r²SCAN gives rock-salt HfN a shear modulus of 164 GPa and a Young's modulus of 413 GPa. In experiments on it, the shear modulus is 141 GPa (isotropic average) and the Young's modulus is 411 GPa (rock salt).

r2SCAN+rVV10, with independent particles predicts that cubic Cu3GeS4 (P-43m, #215) has a film's extinction coefficient k at 193 nm of 1.61 and a film's refractive index n at 193 nm of 2.29.

r²SCAN gives hexagonal C6GeLa2Zn (P-6m2, #187) a magnetic moment of 0.00 μB/atom.

r2SCAN+rVV10 gives a (010)-oriented surface of monoclinic Nb2Ti (P2_1/m, #11) a surface energy of 2.43 J/m2.

an index that was given by hand predicts that DyTaON2 (Pna21) (gap: HSE06, wavelength: 193, period: 100, width: 30, height: 150) (remark: a lower bound, with an index that was given by hand) has a wire-grid extinction ratio at 193 nm of 64.4 dB.

r2SCAN+rVV10 gives a (130)-oriented surface of monoclinic SSe8 (C2, #5) a surface energy of 0.18 J/m2.

r2SCAN with spin-orbit coupling gives trigonal GaGeSe (P-3m1, #164) an inversion energy by r2SCAN (negative if inverted) of 0.36 eV.

r²SCAN predicts that trigonal Fe2Ni (P-3m1, #164) has a bulk modulus of 185 GPa. Experiment gives Fe2Ni (alloy, Fm-3m) a bulk modulus of 101.6 GPa (298 K, adiabatic).

r2SCAN+rVV10 predicts that ThBiSb (I4/mmm) has a bulk modulus of 76 GPa.

r²SCAN gives Fe8OsAl6Si9 (P-1) a shear modulus of 130 GPa and a Young's modulus of 317 GPa.

HSE06 gives rhombohedral CaCu2GeSnTe4 (R3m, #160) a calculated band gap of 0.95 eV.

DD-RSH-CAM with spin-orbit coupling predicts that rhombohedral AgO6PbVZr (R3m, #160) has a calculated excess of the least direct gap over the band gap by DD-RSH-CAM of 0.37 eV.